As measured, unstrained NaLiZnS2 (alloy, P-3m1) has a band gap of 3.41 eV (UV-Vis transmission). NaLiZnS$_{2}$ (P3m1) (+1.5% biaxial strain parallel to (0001), zero out-of-plane strain) was studied in HSE12, where its computed smallest direct gap equals 3.265 eV and its hole mass (harmonic mean over directions) equals 0.763 m_e.
MgZnAl$_{4}$Se$_{8}$ (R3m) was studied in MACE-MPA-0 (machine-learned potential), where its bulk modulus equals 65 GPa.